Computed values

r²SCAN predicts that TiVRe (Imma, no. 74) has a DOS near E_F (about ±0.2 eV) of 0.442 states/eV per atom.
PBEsol gives Pt3Ge (C2/m) (at 12 GPa) a unit-cell edge length a of 7.673 angstrom, a b-axis lattice constant of 7.670 angstrom, a lattice constant c of 5.416 angstrom, a mass density of 19.04 g/cc, a mean nearest-neighbour (NN) spacing of 2.475 angstrom and a shortest Ge–neighbor distance in the first coordination shell of 2.427 angstrom.
WC predicts that A15 Ta3Au (Pm-3n, no. 223) (+3% biaxial (110) strain at constant perpendicular cell length) has a computed band-gap energy of 0.0 eV. When unstrained Ta3Au (A15, Pm-3n) is measured, the band gap is 0 eV (a metal, no gap).
r²SCAN predicts that HfRhGe (P-62m, no. 189) ((0001) plane strained biaxially by +0.75%) has a DOS near E_F (about ±0.2 eV) of 0.616 states/eV per atom, a strain energy per atom of 1.133 meV atom⁻¹ and a mean in-plane stress σ_∥ (positive = tensile) of 1.618 GPa.
PBEsol predicts that MgNiZn (Imma) (at 3 GPa) has a d_max from Ni to its first coordination shell of 2.881 angstrom and a dilatation ΔV/V of -2.578 %.
PBE gives Hg4GeS6 (Cc, no. 9) ((001) plane strained biaxially by -1.5%) a volume per atom of 25 Å³/atom.
PBEsol predicts that ordered Hf0.5Zr0.5Mo2N3 (P312, no. 149) (remark: without LO-TO splitting) has a highest phonon wavenumber at q = 0 (without LO–TO splitting) of 607 cm-1.
PET-MAD-S 1.6 (machine-learned potential) predicts that PbBaZr2O6 (P4/mmm) (-1% uniaxial strain along [100]) has a volume per atom of 15 Å³/atom.
r²SCAN gives fcc Ir (Fm-3m) (at 20 GPa) a volume per atom of 14 Å³/atom. In experiments on Ir (Fm-3m) at ambient pressure, the volume is 14.15 Å³/atom (diffraction).
LDA gives w-BN (P63mc) a bulk modulus of 394 GPa. Experiment gives BN (P63mc) a bulk modulus of 400 GPa (wurtzite, 300 K).
PBEsol predicts that PbGe3Si2N8 (C2, no. 5) has a Pb-site bond length averaged over the 4 nearest neighbours of 2.075 angstrom.
r²SCAN predicts that Ta2Nb3C5 (C2/m) (on the lattice of Ta2Nb3N5) has a DOS near E_F (about ±0.2 eV) of 0.313 states/eV per atom.
optB88-vdW predicts that ordered In0.5Ga0.5Te (R3m, no. 160) has a volume per atom of 35 Å³/atom.
PBE gives CaNi2P2 (I4/mmm, no. 139) (+1.2% [001] uniaxial strain) a DOS near E_F (about ±0.2 eV) of 0.441 states/eV per atom, a strain energy per atom of 1.092 meV atom⁻¹ and an axial stress under uniaxial loading (tensile positive) of 1.962 GPa.
PBE predicts that half-Heusler TiFeSb has a computed band-gap energy of 0.0 eV.
PET-MAD-S 1.6 (machine-learned potential) predicts that HfN (P63/mmc, no. 194) (+1.6% uniaxial deformation along [0001], cell otherwise fixed) (remark: without LO-TO splitting) has a highest phonon wavenumber at q = 0 (without LO–TO splitting) of 600 cm-1.
PBEsol predicts that FePd3 (P4/mmm, no. 123) (at the lattice parameters of FeCo3) has a mean nearest-neighbour (NN) spacing of 2.404 angstrom and a Pd-site bond length averaged over the 12 nearest neighbours of 2.482 angstrom.
MACE-MPA-0 (machine-learned potential) predicts that NbSi3C2Ge2 (P3m1, no. 156) has a G_Hill of 39.96 GPa, a Hill-averaged Young's modulus of 108.8 GPa, an elastic stiffness constant C11 of 205.1 GPa, an elastic stiffness constant C12 of 101.2 GPa, an elastic stiffness constant C13 of 83.13 GPa and an elastic stiffness constant C33 of 225.1 GPa.
r²SCAN+D3(BJ) gives beta-BiI (C2/m) (+3.6% biaxial strain in the (100) plane) an effective mass of electrons of 0.18 mₑ. As measured, BiI (C2/m) has an electron mass of 0.15 m_e (2.6e+18 carriers per cm³, in the basal plane, Shubnikov-de Haas cyclotron mass).
PBEsol gives Ni2Cu3Al5 (P4/mmm, no. 123) (+3% shear, axes [001] and [100]) a DOS near E_F (about ±0.2 eV) of 0.227 states/eV per atom.
PBEsol predicts that CrCl2 (Pnn2, no. 34) ((001) plane strained biaxially by -0.8%) has a computed band-gap energy of 0.7 eV.
MACE-MPA-0 (machine-learned potential) gives Zr2HfSiO8 (I-4m2, no. 119) an E_f of -3.3 eV per atom.
PBEsol predicts that PbCaSn2O6 (P4/mmm, no. 123) has an effective mass of electrons of 0.24 mₑ.
PW91 predicts that hexagonal MnTe (-4.5% [0001] uniaxial strain) has a maximum site-projected spin moment of 4.205 μB. Measurements on unstrained MnTe (NiAs type, P63/mmc) find an ordered moment of 5 μB (for Mn).